First-principles data

HSE06 hybrid DFT gives Cl substituting for Br in CsScMnBr6 (space group P312) (16.7% Cl) a calculated largest gap near E$_{F}$ of 4.110 eV, a calculated ε(lowest unoccupied) − ε(highest occupied) of 4.110 eV, a net magnetic moment of the simulation cell (spin only) of 5 μB and a maximum spin magnetic moment on a single atom of 4.625 μB. DFT (PBEsol) gives the point defect $\mathrm{In_{i}}^{0}$ in Ga$_{2}$In$_{2}$ScN$_{5}$ (space group Cm, No. 8) (periodic cell with 30 atoms) (remark: doubtful) a calculated largest gap near E$_{F}$ of 0.469 eV. SCAN0 predicts that Ba$_{4}$NaB$_{3}$N$_{6}$ (space group Im$\bar{3}$m, No. 229) has a calculated largest gap near E$_{F}$ of 4.093 eV and a calculated ε(lowest unoccupied) − ε(highest occupied) of 4.093 eV. HSE06 hybrid DFT predicts that Br substituting for Cl in Cs2NaBiCl6 (space group Fm-3m) (1 in 18) has a calculated largest gap near E$_{F}$ of 4.599 eV and a calculated ε(lowest unoccupied) − ε(highest occupied) of 4.599 eV. When undoped Cs2NaBiCl6 (Fm-3m) is measured, the optical gap is 3.1 eV (powder, diffuse reflectance). HSE06 hybrid DFT gives Hg$_{4}$Cd$_{2}$Se$_{3}$Te$_{3}$ (space group Cm, No. 8) a calculated largest gap near E$_{F}$ of 0.282 eV and a calculated ε(lowest unoccupied) − ε(highest occupied) of 0.282 eV. mTASK gives a neutral Se vacancy (site 2 of 2) in MgZn5Se2Te4 (space group P3m1) (36-atom cell) a calculated largest gap near E$_{F}$ of 2.417 eV and a calculated ε(lowest unoccupied) − ε(highest occupied) of 2.417 eV. HSE06 hybrid DFT predicts that Si2GeSn (space group Fmm2) has a calculated largest gap near E$_{F}$ of 0.331 eV and a calculated ε(lowest unoccupied) − ε(highest occupied) of 0.331 eV. DFT (PBEsol) gives the point defect $\mathrm{Si_{B}}$ in AgBO$_{2}$ (space group C2/m, No. 12) (1 in every 8 substituted) a calculated largest gap near E$_{F}$ of 1.332 eV and a calculated ε(lowest unoccupied) − ε(highest occupied) of 0.000 eV.